When Y₃Te₂ in R3̄m is calculated with HSE06, the calculated band gap Eg is 0.00 eV.

We ran HSE06 on InPO4 in C2221 and found that its calculated band gap Eg is 4.78 eV. In experiments on InPO4 (orthorhombic, Cmcm), the band gap is 4.5 eV.

When ZnFeF₅·2H₂O in Imma is calculated with HSE06, the calculated band gap Eg is 4.74 eV.

We ran r²SCAN+U on CrRuF₆ in R3̄ and found that its calculated band gap Eg is 0.80 eV.

We ran r²SCAN+rVV10 on Cs2Sn3Se7 in C2/c and found that its calculated band gap Eg is 1.80 eV.

We ran r2SCAN on Sr₂Pd₃P₃ in Immm and found that its calculated band gap Eg is 0.00 eV.

When SrMg2(AsO4)2 in P-1 is calculated with HSE06, the calculated band gap Eg is 5.66 eV.

We ran HSE06 on Mg₂ZnNpO₆ in R3 and found that its calculated band gap Eg is 3.53 eV.

We ran HSE06 on RbCoInF₆ in C2/c and found that its calculated band gap Eg is 3.62 eV.

We ran GW (G0W0 from r²SCAN) on SrCaMgBi2 in Cmc21 and found that its calculated band gap Eg is 1.04 eV.

When matlockite-type BaBrF is calculated with HSE06, the calculated band gap Eg is 6.06 eV. Experiment gives it a band gap of 8.3 eV (excitation spectrum threshold).

When Ra₂LuPuO₆ in Fm3̄m is calculated with HSE06, the calculated band gap Eg is 3.02 eV.